In the lab, undoped SZn (4H, P63mc) shows a band gap of 3.85 eV. Calculations on Sb replacing Zn (site 1 of 2) in 4H-SZn (1 in every 16 substituted) with PBE0 yield a theoretical largest eigenvalue gap in the neighborhood of the Fermi level of 1.510 eV, a theoretical E_gap (HOMO-LUMO) of 0.000 eV, a total magnetization of the cell of 1 μ_B and a maximum atom-resolved spin moment of 0.290 μ_B.
In experiments on In0.5Al0.5N (alloy, wurtzite, P63mc), the optical gap is 2.56 eV (film, sputtered on sapphire, degenerate n-type 10^20-10^21 cm-3, Burstein-Moss shifted). With r²SCAN+D4, we obtain for orthorhombic ordered In0.5Al0.5N in Pmn2_1, No. 31 a theoretical largest eigenvalue gap in the neighborhood of the Fermi level of 1.375 eV and a theoretical E_gap (HOMO-LUMO) of 1.375 eV.
Calculations on antiperovskite ClNa3O with HSE06@PBE yield a theoretical largest eigenvalue gap in the neighborhood of the Fermi level of 3.725 eV and a theoretical E_gap (HOMO-LUMO) of 3.725 eV.
With DFT (PBEsol), we obtain for Sn replacing As (site 1 of 4) in monoclinic ordered AlAs0.875Sb0.125 in C2, No. 5 (7.14% Sn-doped) a theoretical largest eigenvalue gap in the neighborhood of the Fermi level of 0.811 eV and a theoretical E_gap (HOMO-LUMO) of 0.000 eV.
With optB88-vdW, we obtain for a neutral Cd vacancy in MgCdZn2S4 in Amm2 (32-atom cell) (remark: doubtful: the moment doesn't fit the electron count, so bands are partly filled on this k-mesh) a theoretical largest eigenvalue gap in the neighborhood of the Fermi level of 2.113 eV and a theoretical E_gap (HOMO-LUMO) of 0.000 eV.
With hybrid DFT (HSE06), we obtain for a neutral Al vacancy in trigonal AlIn2P3 in P3m1, No. 156 (24-atom supercell) (remark: doubtful: the moment doesn't fit the electron count, so bands are partly filled on this k-mesh) a theoretical largest eigenvalue gap in the neighborhood of the Fermi level of 0.841 eV, a theoretical E_gap (HOMO-LUMO) of 0.000 eV, a total magnetization of the cell of 2 μ_B and a maximum atom-resolved spin moment of 0.278 μ_B.
Measurements on undoped GaN (cubic, F-43m) find a band gap of 3.3 eV. With HSE06@PBE, we obtain for In replacing Ga in zinc-blende GaN (1 in every 16 substituted) a theoretical largest eigenvalue gap in the neighborhood of the Fermi level of 2.525 eV and a theoretical E_gap (HOMO-LUMO) of 2.525 eV.
Calculations on α-Ge3N4 with DFT (PBEsol) yield a theoretical largest eigenvalue gap in the neighborhood of the Fermi level of 2.236 eV and a theoretical E_gap (HOMO-LUMO) of 2.236 eV.
With DFT (PBEsol), we obtain for a neutral P vacancy (site 1 of 2) in Al6P5N in P31m (36-atom cell) a theoretical largest eigenvalue gap in the neighborhood of the Fermi level of 1.114 eV and a theoretical E_gap (HOMO-LUMO) of 0.000 eV.
When AlN (F-43m) is measured, the band gap is 5.34 eV (zinc blende, indirect). With DFT (PBEsol), we obtain for AlN in F-43m a theoretical largest eigenvalue gap in the neighborhood of the Fermi level of 3.186 eV and a theoretical E_gap (HOMO-LUMO) of 3.186 eV.
With DFT-LDA, we obtain for Mo4S3Se3Te2 in P3m1 a theoretical largest eigenvalue gap in the neighborhood of the Fermi level of 0.214 eV and a theoretical E_gap (HOMO-LUMO) of 0.214 eV.
With DFT (PBEsol), we obtain for neutral Cu in an interstitial position in tetragonal ordered Hf0.25Zr0.25Ti0.5O2 in I-4, No. 82 (24-atom supercell) a theoretical largest eigenvalue gap in the neighborhood of the Fermi level of 1.516 eV and a theoretical E_gap (HOMO-LUMO) of 0.000 eV.
Experiment gives undoped Se2Si (phase not stated) a band gap of 2.4 eV. With PBE0@PBE, we obtain for a neutral Se vacancy in orthorhombic Se2Si in Ibam, No. 72 (+1.5% biaxial strain in the (100) plane, 36-atom supercell) a theoretical largest eigenvalue gap in the neighborhood of the Fermi level of 3.142 eV and a theoretical E_gap (HOMO-LUMO) of 3.142 eV.
In the lab, Ga0.75Al0.25N (alloy) shows an optical gap of 4.2 eV (film, nanostructure, 10 K, approximate absorption edge, waveguide layer in GaN quantum dot heterostructure, photoluminescence excitation). With PBE0, we obtain for trigonal ordered Ga0.75Al0.25N in P3m1, No. 156 (+3% biaxial strain in the (0001) plane) a theoretical largest eigenvalue gap in the neighborhood of the Fermi level of 4.053 eV and a theoretical E_gap (HOMO-LUMO) of 4.053 eV.
Calculations on Ga substituting for Pb in PbZnS2 in P63mc (1 in 8) with rev-vdW-DF2 yield a theoretical largest eigenvalue gap in the neighborhood of the Fermi level of 0.639 eV and a theoretical E_gap (HOMO-LUMO) of 0.000 eV.
Measurements on In0.75Ga0.25P (P63mc) find a band gap of 1.6 eV (nanostructure, 10 K, photoluminescence assigned to band-to-band emission). Calculations on In3GaP4 in R3m with DFT (PBE) yield a theoretical largest eigenvalue gap in the neighborhood of the Fermi level of 0.584 eV and a theoretical E_gap (HOMO-LUMO) of 0.584 eV.
With DFT-LDA, we obtain for trigonal Cd5S3Se3Zn in P3m1, No. 156 a theoretical largest eigenvalue gap in the neighborhood of the Fermi level of 0.537 eV and a theoretical E_gap (HOMO-LUMO) of 0.537 eV.
Calculations on P replacing S in a sheet of GeS (1 in every 16 substituted) with DFT (PBEsol) yield a theoretical largest eigenvalue gap in the neighborhood of the Fermi level of 0.821 eV and a theoretical E_gap (HOMO-LUMO) of 0.000 eV.
With WC, we obtain for Ge replacing P in rhombohedral ordered AlP0.2As0.8 in R3m, No. 160 (1 in every 4 substituted) a theoretical largest eigenvalue gap in the neighborhood of the Fermi level of 1.098 eV and a theoretical E_gap (HOMO-LUMO) of 0.000 eV.
Experiment gives undoped Si (diamond structure, Fd-3m) a band gap of 1.12 eV. With DFT (PBE), we obtain for substitutional Sb in Si (1 in every 32 substituted) a theoretical largest eigenvalue gap in the neighborhood of the Fermi level of 0.514 eV and a theoretical E_gap (HOMO-LUMO) of 0.000 eV.
Experiment gives undoped BN (zincblende, F-43m) a band gap of 6.4 eV (300 K, indirect). Calculations on Al replacing B in c-BN (1 in every 27 substituted) with hybrid DFT (HSE06) yield a theoretical largest eigenvalue gap in the neighborhood of the Fermi level of 5.602 eV and a theoretical E_gap (HOMO-LUMO) of 5.602 eV.
With optB88-vdW, we obtain for In2TeSe in P63mc a theoretical largest eigenvalue gap in the neighborhood of the Fermi level of 0.251 eV and a theoretical E_gap (HOMO-LUMO) of 0.251 eV.
With DFT (PBE), we obtain for trigonal ordered WS0.5Se1.5 in P3m1, No. 156 a theoretical largest eigenvalue gap in the neighborhood of the Fermi level of 0.811 eV and a theoretical E_gap (HOMO-LUMO) of 0.811 eV.
Calculations on rhombohedral Al2LaO6Y in R32, No. 155 with HSE06@PBE yield a theoretical largest eigenvalue gap in the neighborhood of the Fermi level of 6.678 eV and a theoretical E_gap (HOMO-LUMO) of 6.678 eV.
With PBE0+D4, we obtain for a neutral O vacancy (site 1 of 6) in monoclinic Be5O6Zn in Cm, No. 8 (36-atom supercell) a theoretical largest eigenvalue gap in the neighborhood of the Fermi level of 4.988 eV and a theoretical E_gap (HOMO-LUMO) of 4.988 eV.
With HSE06@PBE, we obtain for Cd replacing Tl in rhombohedral F6PTl in R-3m, No. 166 (at a (0001) biaxial strain of -1% (ordered structure's axes), site fraction 1/4) (remark: doubtful) a theoretical largest eigenvalue gap in the neighborhood of the Fermi level of 2.502 eV.
Experimentally, NSc (Fm-3m) has a band gap of 0.9 eV. With DFT (r2SCAN), we obtain for rock-salt NSc a theoretical largest eigenvalue gap in the neighborhood of the Fermi level of 0.338 eV and a theoretical E_gap (HOMO-LUMO) of 0.338 eV.
With DFT (PBEsol), we obtain for GaAlS3 in R3c a theoretical largest eigenvalue gap in the neighborhood of the Fermi level of 1.604 eV and a theoretical E_gap (HOMO-LUMO) of 1.604 eV.
Measurements on undoped InP (F-43m) find a band gap of 1.34 eV (298 K). With WC, we obtain for a neutral P vacancy in InP (32-atom supercell) a theoretical largest eigenvalue gap in the neighborhood of the Fermi level of 0.752 eV and a theoretical E_gap (HOMO-LUMO) of 0.000 eV.
With MS2, we obtain for Al substituting for Si (site 3 of 3) in HfSiC2 in P3m1 (1 in 9) (remark: doubtful: the moment doesn't fit the electron count, so bands are partly filled on this k-mesh) a theoretical largest eigenvalue gap in the neighborhood of the Fermi level of 0.747 eV and a theoretical E_gap (HOMO-LUMO) of 0.000 eV.
With hybrid DFT (HSE06), we obtain for Sb substituting for Sn in a sheet of ZrSn2S6 (1 in 6) a theoretical largest eigenvalue gap in the neighborhood of the Fermi level of 0.765 eV, a theoretical E_gap (HOMO-LUMO) of 0.341 eV and a maximum atom-resolved spin moment of 0.152 μ_B.
With r²SCANh, we obtain for trigonal Al3As2Sb in P3m1, No. 156 a theoretical largest eigenvalue gap in the neighborhood of the Fermi level of 1.538 eV and a theoretical E_gap (HOMO-LUMO) of 1.538 eV.